Formula & Space group & System & Functional & Remark & Result & experiment \\
\hline
SnPtS2Se2 & P-3m1 & - & LDA & - & DOS near EF (about ±0.2 eV) 0.135 states/eV per atom & - \\
AlGaAsN & I212121 & - & PET-OMat-S (machine-learned potential) & - & frequency of the lowest Γ-point optical mode (negative values denote imaginary frequencies) 111.8 cm^-1 & - \\
Sc11Mn3Os & Fm-3m & - & PBE & - & cell length a 13.49 Å & - \\
Ni3Ag4 & I4/mmm & - & MACE-MPA-0 (machine-learned potential) & - & GH 40.36 GPa; Hill Young's modulus EH 107.7 GPa; elastic constant C11 168.0 GPa; elastic constant C12 58.29 GPa; elastic constant C13 97.22 GPa; elastic constant C33 133.6 GPa & - \\
cubic barium metastannate & Pm-3m & - & optB88-vdW & - & average volume per atom 15 Å³/atom & volume 13.87 Å³/atom (diffraction) \\
LaBiAl2O6 & R32 & - & SevenNet-l3i5 (machine-learned potential) & - & frequency of the lowest Γ-point optical mode (negative values denote imaginary frequencies) -89.27 cm^-1 & - \\
AgCuAs2S2 & Pmn21 & - & TPSS & - & DOS near EF (about ±0.4 eV) 0.089 states/eV per atom & - \\
L12 CoNi3 & Pm-3m & - & PBEsol & - & DOS near EF (about ±0.2 eV) 1.523 states/eV per atom; ⟨vF⟩ 2.321 10⁵ m/s; spin polarization near EF -79.73 %; GH 110.5 GPa; Hill Young's modulus EH 285.4 GPa; elastic constant C11 318.7 GPa & - \\
ordered ScGa0.5Al0.5O3 & R3 & +0.75% shear strain between [0001] and [1-100] & PBEsol & - & strain energy 0.176 meV atom⁻¹; τ 0.720 GPa & - \\
CsCl-type rhodium aluminide & - & - & LDA & - & DOS near EF (about ±0.2 eV) 0.260 states/eV per atom; ⟨vF⟩ 5.836 10⁵ m/s & - \\
RhCo & R-3m & - & vdW-DF-cx & - & average volume per atom 12 Å³/atom & - \\
CuHg3S4 & Pmm2 & +2% biaxial strain in the (010) plane & PBEsol & - & largest S–ligand distance in the first coordination shell 2.563 Å; strain perpendicular to the (010) plane -2.055 % & - \\
Pb3Cd2Se5 & C2/m & -1% biaxial strain in the (001) plane & r2SCAN & - & strain energy 2.007 meV atom⁻¹; mean in-plane stress (negative in compression) -1.101 GPa & - \\
ordered In0.5Ga0.5S & - & atomically thin sheet, +2% biaxial strain in its plane & PBEsol & - & electron band mass 0.21 m_e & - \\
Pd3TeSe5 & P31m & - & PET-MAD-S 1.6 (machine-learned potential) & - & bulk modulus B 39 GPa & - \\
Zr3Hf & Pm-3m & - & PBE & - & ΔHf 0.0 eV per atom & - \\
Sn3Hf3P5N3 & P-6 & - & vdW-DF & doubtful: it includes the strain energy of another functional's geometry & ΔHf -0.3 eV per atom & - \\
WMo2ReS8 & P-6m2 & +1.2% biaxial strain in the (0001) plane & PBE+D3(BJ) & - & DOS near EF (about ±0.4 eV) 0.266 states/eV per atom; strain energy 3.153 meV atom⁻¹; mean in-plane stress (negative in compression) 2.519 GPa & - \\
L21 Ru2FeSi & - & on the lattice of Ru2GeSi & r2SCAN & - & magnetic moment 1.0 μB per atom & - \\
TaMn2 & P63/mmc & +1.6% biaxial strain in the (0001) plane & PBEsol & - & cell length a 4.823 Å; unit-cell edge length c 7.682 Å; mass per unit volume 12.48 g/cm3; average nearest-neighbor distance ⟨dNN⟩ 2.484 Å; shortest bond length from Mn to its first coordination sphere 2.335 Å; largest Mn–ligand distance in the first coordination shell 2.488 Å & unstrained TaMn2 (C14, P63/mmc): a = 4.87, c = 7.95 Å \\
ordered LiTa0.5Nb0.5O3 & R3 & +2.4% biaxial strain in the (0001) plane & PBE & - & strain perpendicular to the (0001) plane -1.246 % & - \\
ordered In0.5Al0.5P0.5Sb0.5 & R3m & - & PBE & - & DOS near EF (about ±0.2 eV) 0.084 states/eV per atom & - \\
ordered W0.5Mo0.5S2 & P-6m2 & -1.2% biaxial strain in the (0001) plane & GFN1-xTB (tight binding) & doubtful: it relaxed to a cell whose proportions differ from the given one's by over 8% & orientationally averaged effective hole mass (harmonic average) 0.788 m_e; strain energy 3.418 meV atom⁻¹; mean in-plane stress (negative in compression) -2.675 GPa & - \\
ordered Sn0.25Si0.75 & R3m & - & PBEsol & - & average volume per atom 23 Å³/atom & - \\